DFT results

Q: What does HISS give for NbW3 (Immm)?
A: The volume is 16.1 Å³ per atom.

Task: estimate the DFT-HSE06 result for PbTiZrN2 (Cmcm).
Answer: volume 17.6 Å³ per atom

Task: estimate the DFT-r2SCAN result for AuAg2K3F6 (C2/m).
Answer: volume 21.1 Å³ per atom

Task: estimate the optB88-vdW+U result for MnTe (Cmc21) ([100] axis strained uniaxially by +1.6%).
Answer: volume 33.3 Å³ per atom
Experiment gives unstrained MnTe (P63/mmc) a volume of 25.20 Å³/atom (diffraction).